DFT results

With GGA-PBEsol, we obtain for Pb2RbPBr2 (P-6m2, hexagonal) (-1% biaxial strain in the (0001) plane) a calculated smallest direct gap of 0.277 eV.

With WC, we obtain for SnRu4Si3 (R3, rhombohedral) (on the lattice of Ru4GeSi3) (remark: doubtful: the gap is so narrow that the bands may be crossed or inverted) a calculated smallest direct gap of 0.181 eV.

In experiments on unstrained Ti2MgO5 (Cmcm), the band gap is 3.6 eV (298 K). Calculations on karrooite (Ti2MgO5) (+2% biaxial strain in the (100) plane, other dimensions held) with SCAN yield a calculated smallest direct gap of 3.251 eV.

With HSE06@PBE, we obtain for CsGaF4 (I-4m2) a calculated smallest direct gap of 8.019 eV.

With B3PW91, we obtain for Cd4SSeTe2 (Pm, monoclinic) (-3% biaxial strain in the (001) plane) a calculated smallest direct gap of 1.163 eV.

Calculations on MgY2Se4 (P3m1, trigonal) (at 1.5 GPa) with GGA-PBE yield a calculated smallest direct gap of 0.579 eV.

Calculations on Al2CS (R3m, rhombohedral) (-0.5% uniaxial strain along [1-100]) with r2SCAN meta-GGA yield a calculated smallest direct gap of 2.155 eV.

Calculations on GaKF4 (I-4m2, tetragonal) with HSE03 yield a calculated smallest direct gap of 7.236 eV.

When NiF2 (P42/mnm) is measured, the band gap is 9.0 eV and the ordered moment is 2 μB (tetragonal, for Ni, 23 K). With HSE06 hybrid DFT, we obtain for rutile NiF2 a calculated smallest direct gap of 5.957 eV and a largest spin moment on one atom of 1.766 μB.

Calculations on MoW2O9 (Cmmm, orthorhombic) (-3% biaxial strain in the (010) plane) with HSE06@PBE yield a calculated smallest direct gap of 2.598 eV.

As measured, unstrained TiO2 (anatase, I41/amd) has a smallest direct gap of 3.5 eV. Calculations on TiO2 (Pca2_1, orthorhombic) (on the lattice of ZrO2) with GGA-PBE yield a calculated smallest direct gap of 2.175 eV.

As measured, AlGa2N3 (alloy, P63mc) has a band gap of 4.09 eV (film, photoluminescence peak). With GGA-PBE, we obtain for AlGa2N3 (P3m1, trigonal) (P3m1 order with 33% unlike pairs) a calculated smallest direct gap of 2.259 eV.